Simulation summary

Formula, Symmetry, Case, Theory, Remark, Result, lab value
hexagonal perovskite rubidium nickel trichloride, -, -, DFT (PBE), -, lowest zone-center optical phonon frequency (negative if imaginary) 32.10 cm⁻¹, -
GeSiTaTi, Pm, -, PET-OMat-S (machine-learned potential), -, lowest zone-center optical phonon frequency (negative if imaginary) 100.3 cm⁻¹, -
AlGa2N3, Imm2, -, MACE-MPA-0+D3(BJ) (machine-learned potential), -, lowest zone-center optical phonon frequency (negative if imaginary) 160.1 cm⁻¹, -
ordered Mg0.375Cd0.5Hg0.125S, Pm, -, MACE-MPA-0 (machine-learned potential), -, lowest zone-center optical phonon frequency (negative if imaginary) 25.03 cm⁻¹, -
wurtzite indium monophosphide, -, -, PBE+D3(BJ), -, lowest zone-center optical phonon frequency (negative if imaginary) 50.59 cm⁻¹, -
ordered TiNCl0.5Br0.5, Pmm2, -1.5% biaxial strain in the (001) plane, DFT-LDA, -, lowest zone-center optical phonon frequency (negative if imaginary) 79.76 cm⁻¹, -
Zr3Ag4Ge2, P-62m, -, PET-OMat-S (machine-learned potential), -, lowest zone-center optical phonon frequency (negative if imaginary) 77.17 cm⁻¹, -
AgBiS2, R-3m, "+3.6% uniaxial strain along [11-20], other dimensions held", DFT (PBEsol), -, lowest zone-center optical phonon frequency (negative if imaginary) 51.45 cm⁻¹, -
AlIn5Pt3, P3m1, -, MACE-MPA-0 (machine-learned potential), -, lowest zone-center optical phonon frequency (negative if imaginary) 38.79 cm⁻¹, -
ordered Mg0.5Cd0.5S0.75Se0.25, Cmmm, +1% biaxial strain in the (010) plane, DFT (PBE), -, lowest zone-center optical phonon frequency (negative if imaginary) -55.98 cm⁻¹, -
HfVO4, Pc, -, PET-OMat-S (machine-learned potential), -, lowest zone-center optical phonon frequency (negative if imaginary) 121.3 cm⁻¹, -
AsAuCa, P63/mmc, +1% biaxial strain in the (10-10) plane, PET-OMat-S (machine-learned potential), -, lowest zone-center optical phonon frequency (negative if imaginary) -31.53 cm⁻¹, -
ordered AlAs0.4Sb0.6, I-4m2, +1.5% biaxial strain in the (001) plane, PBE+D3(BJ), -, lowest zone-center optical phonon frequency (negative if imaginary) 55.45 cm⁻¹, -
Ba2ZrTiO6, P4/mmm, -, rigid-ion Morse (force field), -, lowest zone-center optical phonon frequency (negative if imaginary) 104.4 cm⁻¹, -
ThAl, Cmcm, +2.4% uniaxial strain along [100], DFT (PBEsol), -, lowest zone-center optical phonon frequency (negative if imaginary) 76.52 cm⁻¹, -
ordered Ta0.5Nb0.5P, Imm2, -0.5% uniaxial strain along [100], DFT (PBE), "doubtful: the k-mesh, or the interpolation on it, may be too coarse", lowest zone-center optical phonon frequency (negative if imaginary) 156.6 cm⁻¹, -
lithium hydride (LiH), Fm-3m, -2% biaxial strain in the (001) plane, DFT (PBEsol), -, "lowest zone-center optical phonon frequency (negative if imaginary) 562.0 cm⁻¹; orientationally averaged electronic relative permittivity ε_r,∞ 4.774; polarization-averaged long-wavelength refractive index 2.185; Δn (n_e − n_o) 0.054", "unstrained LiH (Fm-3m): electronic permittivity = 3.6 (low temperature), refractive index = 1.9 (prism indices at 436-589 nm extrapolated to infinite wavelength)"
Ba2O6SnTi, Fm-3m, -, DFT-LDA, -, "lowest zone-center optical phonon frequency (negative if imaginary) 129.2 cm⁻¹; orientationally averaged electronic relative permittivity ε_r,∞ 5.275; polarization-averaged long-wavelength refractive index 2.297; Δn (n_e − n_o) 0.000", -
Ga2SiTe, P3m1, +2% biaxial strain in the (0001) plane, DFT-LDA, -, lowest zone-center optical phonon frequency (negative if imaginary) 43.20 cm⁻¹, -
AuGa3, Pm-3n, -, PET-OMat-S (machine-learned potential), -, lowest zone-center optical phonon frequency (negative if imaginary) -37.67 cm⁻¹, -
CoAgZn2, P4/mmm, "+1% biaxial strain in the (001) plane, other dimensions held", PET-MAD-S 1.6 (machine-learned potential), -, lowest zone-center optical phonon frequency (negative if imaginary) 87.93 cm⁻¹, -
AlCu, P4/mmm, -, DFT (PBEsol), -, lowest zone-center optical phonon frequency (negative if imaginary) 227.1 cm⁻¹, -
AlH3, R-3c, at 3 GPa, PET-MAD-S 1.6+D3(BJ) (machine-learned potential), -, lowest zone-center optical phonon frequency (negative if imaginary) 296.6 cm⁻¹, -
SrScGeH, P-6m2, -, DFT (PBEsol), -, lowest zone-center optical phonon frequency (negative if imaginary) 101.5 cm⁻¹, -